Crystal & Space group & Case & Method & Remark & Result & expt. \\
\hline
PbTiO3 perovskite & - & (001) film at -3% biaxial strain, space group P4mm, pseudocubic axes a ≤ b & DFT (PBEsol) & not checked against measurements; functionals give different forms of the perovskite cell; the cell is polar, so this may be a frozen ferroelectric's response & ionic dipole moment per unit volume from formal charges 62.8 μC/cm2 & - \\
a shorted capacitor of wurtzite GaN (0001) between N-ended WN(0001) electrodes & - & 8 cation planes thick, NiAs-type WN strained to fit the film, abrupt single-domain model, at the interface that the polarization points toward & r²SCAN+rVV10 & not checked against measurements; an electrode reconstructed & surface density of contacts between the film's Ga and the electrode's N 11.4 per nm²; shortest distance from a film gallium atom to an electrode nitrogen atom 2.03 Å; mean contact distance between the film's gallium and the electrode's nitrogen atoms 2.04 Å; surface density of contacts between the film's Ga and the electrode's W 11.4 per nm²; shortest distance from a film gallium atom to an electrode tungsten atom 3.26 Å; mean contact distance between the film's gallium and the electrode's tungsten atoms 3.27 Å & - \\
amorphous In-Ga-Zn oxide (In:Ga:Zn = 1:1:2) & - & O atom (bonded to 2 In and 2 Zn; 3.19 Å from the defect) at an O vacancy holding one H (charge +1; as H on metal; the missing O was bonded to 1 In, 1 Ga and 2 Zn; nearest metals In at 2.0 Å, Zn at 2.3 Å, Zn at 2.4 Å, Ga at 2.7 Å and Zn at 3.5 Å) & HSE06 on r²SCAN geometries & such values missed their lab check; a learned potential made the glass; includes a lasting rearrangement of the glass & ¹⁷O quadrupole coupling constant (C_Q) -3.22 MHz & - \\
Sr4Hf3O10 (Ruddlesden-Popper) & - & stress-free, space group P21/c, the ideal Ruddlesden-Popper cell's axes a ≤ b & PBEsol on r²SCAN+rVV10 geometries & not checked against measurements; the Ruddlesden-Popper cell can't hold tilts that may lower it & a-axis Born effective charge averaged over the Sr atoms 2.44 e; site-averaged b-axis Born effective charge of strontium 2.44 e; site-averaged BEC of Sr along c 2.59 e; a-axis Born effective charge averaged over the Hf atoms 5.67 e; site-averaged b-axis Born effective charge of hafnium 5.67 e; site-averaged BEC of Hf along c 5.37 e & - \\
Ni2Si & No. 62 & W replacing Ni (W_Ni), the 4c Ni site whose nearest neighbor is Si at 2.32 Å & DFT (r2SCAN) & not checked against measurements & ΔEf relative to the most stable W site (Ni-rich limit set by E_f = 0 for a native defect) 0.29 eV; ΔEf relative to the most stable W site (Si-rich limit set by E_f = 0 for a native defect) 0.00 eV; formation energy relative to the most stable W site, at the midpoint of the chemical potential range 0.00 eV & - \\
gaseous SnHI2⁺ & - & cation of: hydridodiiodotin & ωB97M-V//ωB97X-D3(BJ) & - & ground-state multiplicity 1 & - \\
intermediate that forms as HF cleaves the Al–O bond of an aqueous AlF2(H2O)-OAl(OH)2(H2O) cluster representing Al2O3 & - & 3 further explicit waters, etchant at 1 mol/L, a path on which the metal first binds the new group; at this point: with the bond whole and a new group other than water on the metal & B3LYP-D4/C-PCM & - & r(Al–O_leaving) 1.783 Å & - \\
1H-CaAlSi & P-6m2 & - & DFT (r2SCAN) & - & a-axis length 4.192 Å; length of lattice vector c 4.397 Å & a = 4.196, c = 4.414 Å (hexagonal 1H, flat AlSi planes, single crystal, synchrotron x-ray and neutron diffraction) \\
TaN(001)/a-Al2O3/TaN(001) stack with 4.8 extra O atoms per nm² & - & Ta atom (bonded to 6 N at 2.15 to 2.27 Å; 4.4 Å into the electrode from the electrode's outer plane) in a stack & DFT (r2SCAN) & one small model of the interface; the stack has a lower, rebuilt form & ground-state net Bader charge on the tantalum atom 1.91 e & - \\
aminated m-HfO2(001) surface with bridging NH2 and bridging OH coverages of 3.8 and 3.8 nm⁻², respectively & - & C atom (in C2H3O2; bonded to 2 O and C) of reacted acetic acid (split into C2H3O2 (on Hf) and H (on N)), coverage 0.95 per nm² & PBEsol ΔSCF on r²SCAN+rVV10 geometries & not checked against measurements; the surface is metastable, as it has a lower form; other products may be lower; less sure, as electrons probably drifted into a level that the hole pulls down & C 1s binding energy shift relative to C bonded to 2 O and C in gas-phase AcOH -2.17 eV & - \\
gas-phase reaction Rh(EtCp)(cod) → Rh(CH3)(cod) + cyclo[C(CH2)CHCHCHCH] & - & cod: 1,5-cyclooctadiene & RPBE//PBE0-D3(BJ) & not checked against measurements & reaction enthalpy ΔrH at T = 298 K 220.5 kJ mol⁻¹ & - \\
antipolar orthorhombic (Pbca) HfO2 with Sc on 3.12% of the cation sites and Nb on 3.12% of the cation sites & - & stress-free, one quasi-random Hf30ScNbO64 cell & DFT (PBEsol) & not checked against measurements & energy relative to the polar orthorhombic Pca2_1 phase -16.3 meV per formula unit & - \\